Simulation summary

Formula; Symmetry; System; Theory; Mean atomic volume [A^3/atom]; measured
hexagonal-diamond Ge; P63/mmc; -; LDA; 22; Ge (Fd-3m): volume 22.63 Å³/atom (diffraction)
SrPbZrTiO6; F-43m; -; PET-OMat-S+D3(BJ) (machine-learned potential); 13; -
La2Pd4Ga3Al3; P6/mmm; +2% biaxial strain in the (10-10) plane; PBEsol; 18; -
Au-Ag-In-Sn compound Au2Ag3In5Sn2; Cm; biaxial ε_∥ = +2%, (001) plane; PBEsol; 22; -
HfTiIr2Si4 (hafnium titanium iridium silicide); Pm; -; r2SCAN; 15; -
HfSn3Se8 (hafnium tin selenide); Pm-3m; -; r2SCAN; 26; -
Ni; -; -; rSCAN; 10; volume 10.94 Å³/atom (diffraction)
Hf3V3Al6C10; P-3m1; -; PBEsol; 11; -
Hf2NbVO8 (hafnium niobium vanadium oxide); Cmm2; -2% strain applied along the [100] axis; PBEsol; 11; -
A-type Sc2O3; -; -; PBE; 11; Sc2O3 (Ia-3): volume 11.92 Å³/atom (diffraction)
ScAl3O6 (scandium aluminum oxide); P-3m1; -; PBE; 10; -
TaVS5; I4mm; -; PBE; 32; -
In; I4/mmm; -; PET-OMat-S (machine-learned potential); 28; volume 26.02 Å³/atom (diffraction)
TaWC2 (tantalum tungsten carbide); C2/m; biaxial ε_∥ = -0.75%, (001) plane; PBEsol; 11; -
SiSn; Fm-3m; -; PBE; 23; -
LiAgGeO3; Pmm2; -; MACE-MPA-0 (machine-learned potential); 14; -